Formula; Symmetry; Case; Theory; Net magnetic moment [μB/atom]; measured
orthorhombic Os₂Fe₄GaSn; Amm2; (010) biaxial strain, ε = -2.4%; rVV10; 1.10; -
tetragonal WCo₄Al₃; I4/mmm; -; PBEsol; 0.36; -
monoclinic HfMoSn₂Se₈; C2/m; (010) biaxial strain, ε = -2.25%; r2SCAN+rVV10; 0.16; -
monoclinic VNi₂S₆; C2/m; -; r2SCAN+rVV10; 0.12; -
Fe4CoGa5; P4/mmm; +2% biaxial strain in the (001) plane; PBEsol; 0.25; -
tetragonal FeCo₂Si; P4/mmm; keeping the FeCo₂Ga lattice; PBEsol; 1.32; unstrained FeCo2Si (full Heusler L21, Fm-3m): saturation moment per atom = 1.488 μB
orthorhombic Ni₃PtAg₅; Imm2; spin-polarized, FM; BEEF-vdW; 0.13; -
Ir2Co8NiRh; C2; -; PBEsol; 1.14; -
cubic Ir₃Ga; Fm-3m; -; LDA (VWN); 0.00; -
CrCo4Al3; P4/mmm; -; LDA+SOC; 0.40; -
trigonal Eu₂H₃Cl; P-3m1; -; PBEsol+SOC; 2.32; -
rhombohedral Fe₃AlN₄; R3m; (0001) biaxial strain, ε = +2.4%; PBEsol; 0.00; -